Simulation summary

Crystal	Space group	Case	Method	Volume [Å3/atom]	measured
AlGa₃O₆	Cm	-	PBE+D3(BJ)	11	-
Si3Ge5	P-43m	-0.5% biaxial strain in the (001) plane	PBE	22	-
Zr₂SrBaO₆	P4/mmm	-	PET-OMAD-S (machine-learned potential)	14	-
FePd6Au	P4/mmm	-	EAM (force field)	15	-
LiAg3O2	Ibam	+1% biaxial strain in the (001) plane	SevenNet-l3i5+D3(BJ) (machine-learned potential)	14	unstrained LiAg3O2 (Ibam): volume = 14.10 Å³/atom (diffraction)
AlIn₃P₃As	Pm	-	PET-OMat-S (machine-learned potential)	26	-
ZrHfO₄	P4̄m2	-	PET-OMat-S+D3(BJ) (machine-learned potential)	11	-
LiMg2Pt	Fm-3m	-1% biaxial strain in the (111) plane	PET-OMAD-S (machine-learned potential)	16	-